Simulation summary

Q: What does PBEsol give for CaGe₂ (space group I4/mmm)?
A: The K0 is 56 GPa.

Task: estimate the MACE-MPA-0+D3(BJ) (machine-learned potential) result for tetragonal Cl₆K₂Sn (space group P4/mnc).
Answer: volume per atom 27 Å3/atom
Experiment gives Cl6K2Sn (P4/mnc) a volume of 27.61 Å³/atom (diffraction).

Q: What does SevenNet-l3i5 (machine-learned potential) give for BiCa₆Na₂O₁₂Sb (space group R3̄)?
A: The wavenumber of the lowest-lying optical phonon at the Brillouin zone centre (negative if imaginary) is 102.7 cm-1.

Q: What does PBE give for CN₂Ti₃ (space group P3̄m1) (+0.5% biaxial strain in the (0001) plane)?
A: The wavenumber of the lowest-lying optical phonon at the Brillouin zone centre (negative if imaginary) is 164.0 cm-1.